{"compound": "TiSn2S6", "space_group": "#164", "method": "B3LYP", "calculated energy gap [eV]": 1.57}
{"compound": "WMoSe4", "space_group": "#11", "method": "r2SCAN+rVV10", "calculated energy gap [eV]": 0.00, "measured": "Mo0.5W0.5Se2 (monolayer, P63/mmc): optical gap 1.65 eV (monolayer, 12 K, photoluminescence)"}
{"compound": "AlPS4", "space_group": "P-42c", "method": "LDA", "calculated energy gap [eV]": 2.22}
{"compound": "CuInC2O6", "space_group": "#148", "method": "GGA-PBE", "calculated energy gap [eV]": 0.24}
{"compound": "Li6NBr3", "space_group": "#87", "system": "-4.5% uniaxial strain along [100], other dimensions held", "method": "HSE06@PBE", "calculated energy gap [eV]": 3.47}
{"compound": "Pd3Cd3Al2", "space_group": "#25", "method": "GGA-PBE", "calculated energy gap [eV]": 0.00}
{"compound": "diamond cubic Si", "space_group": "Fd-3m", "method": "HSEsol", "calculated energy gap [eV]": 1.08, "measured": "band gap 1.12 eV (298 K, undoped)"}
{"compound": "BiSbSeTe2", "system": "2D sheet", "method": "HSE06@PBE", "calculated energy gap [eV]": 1.13}